{"formula": "Al2TaNbO8", "sg": "Cm", "xc": "DFT-PBE", "volume [Å³/atom]": 12.1}
{"formula": "D019 Ti3Ga", "sg": "P63/mmc", "case": "-1.5% axial strain in the [11-20] direction", "xc": "DFT-PBEsol", "volume [Å³/atom]": 15.6, "experiment": "unstrained Ti3Ga (P63/mmc): volume = 16.54 Å³/atom (diffraction)"}
{"formula": "CaCd2As2", "sg": "P-3m1", "xc": "DFT (r2SCAN)", "volume [Å³/atom]": 24.3, "experiment": "volume = 23.99 Å³/atom (diffraction)"}
{"formula": "MnFeCo2Ni4", "sg": "Pmm2", "case": "+1% axial strain in the [001] direction", "xc": "DFT-PBEsol", "volume [Å³/atom]": 10.6}
{"formula": "TiHfCN", "sg": "R3m", "case": "+1.5% axial strain in the [0001] direction", "xc": "DFT (r2SCAN)", "volume [Å³/atom]": 11.1}
{"formula": "LiICl2", "sg": "R-3m", "xc": "PBE+D4", "volume [Å³/atom]": 31.5}
{"formula": "Hf3W2Si3", "sg": "P63/mcm", "xc": "MACE-MPA-0 (machine-learned potential)", "volume [Å³/atom]": 16.4}
{"formula": "MgCd2ZnO4", "sg": "P3m1", "xc": "DFT-PBEsol", "volume [Å³/atom]": 14.0}
{"formula": "NaGa2", "sg": "I4/mmm", "xc": "DFT (r2SCAN)", "volume [Å³/atom]": 19.5}
{"formula": "Ni3Cu3Sn2", "sg": "Pm", "xc": "DFT (r2SCAN)", "volume [Å³/atom]": 13.2}
{"formula": "HfPbGeSiO8", "sg": "P-1", "xc": "DFT (LDA)", "volume [Å³/atom]": 10.6}
{"formula": "Ba2InReO6", "sg": "Fm-3m", "xc": "DFT-PBE", "volume [Å³/atom]": 14.4}
{"formula": "Sn3Zn5Se7Te", "sg": "Pm", "xc": "DFT (LDA)", "volume [Å³/atom]": 25.9}
{"formula": "Ag3Cu2NiSn2", "sg": "Amm2", "case": "under biaxial strain of -2.25% in the (010) plane", "xc": "PET-OMat-S (machine-learned potential)", "volume [Å³/atom]": 16.5}
{"formula": "Rb2NaSbI6", "sg": "P4/mmm", "xc": "MACE-MPA-0 (machine-learned potential)", "volume [Å³/atom]": 47.2}
{"formula": "In3Al3PAs5", "sg": "Cm", "case": "-3% axial strain in the [001] direction", "xc": "DFT-PBEsol", "volume [Å³/atom]": 24.6}
{"formula": "Pt3Pd2Ni3Si4", "sg": "Pm", "case": "+1.5% axial strain in the [001] direction", "xc": "DFT-PBE", "volume [Å³/atom]": 13.6}
{"formula": "SrCr2As2", "sg": "I4/mmm", "case": "+2.4% axial strain in the [001] direction", "xc": "DFT-PBE", "volume [Å³/atom]": 20.3}
{"formula": "NbBGe2", "sg": "R3m", "xc": "DFT-PBEsol", "volume [Å³/atom]": 15.1}
{"formula": "In3Au3GaSb", "sg": "R3m", "xc": "MACE-MPA-0 (machine-learned potential)", "volume [Å³/atom]": 23.7}
{"formula": "Pb2BiTaO6", "sg": "P4/mmm", "xc": "SevenNet-0 (machine-learned potential)", "volume [Å³/atom]": 15.7}
{"formula": "BaSrHf2O6", "sg": "Fm-3m", "case": "under biaxial strain of +1.5% in the (001) plane", "xc": "DFT-PBEsol", "volume [Å³/atom]": 14.5}
{"formula": "Ga4Te", "sg": "P-421c", "xc": "DFT-PBEsol", "volume [Å³/atom]": 21.0}
{"formula": "TiSiC2", "sg": "P3m1", "xc": "SevenNet-l3i5 (machine-learned potential)", "volume [Å³/atom]": 11.9}
{"formula": "NaBaTiBiO6", "sg": "F-43m", "case": "at 6 GPa", "xc": "CHGNet 0.3.0 (machine-learned potential)", "volume [Å³/atom]": 13.2}
{"formula": "Pb2SbNbO6", "sg": "Amm2", "xc": "DFT-PBEsol", "volume [Å³/atom]": 15.5}
{"formula": "SnGe", "sg": "F-43m", "case": "at 1.5 GPa", "xc": "PET-OMat-S (machine-learned potential)", "volume [Å³/atom]": 29.1}
{"formula": "Sc3AlN4", "sg": "P21/m", "case": "under biaxial strain of -2.4% in the (001) plane", "xc": "DFT (r2SCAN)", "volume [Å³/atom]": 10.3}
{"formula": "TiAl2N3", "sg": "Pmmn", "xc": "MACE-MPA-0 (machine-learned potential)", "volume [Å³/atom]": 8.9}
{"formula": "zincblende GaSb", "xc": "DFT-PBE", "volume [Å³/atom]": 30.0}
{"formula": "YScGaN3", "sg": "P3m1", "case": "under biaxial strain of -1% in the (0001) plane", "xc": "DFT-PBE", "volume [Å³/atom]": 11.8}
{"formula": "Y2FeSi2", "sg": "C2/m", "xc": "DFT-PBE", "volume [Å³/atom]": 18.9}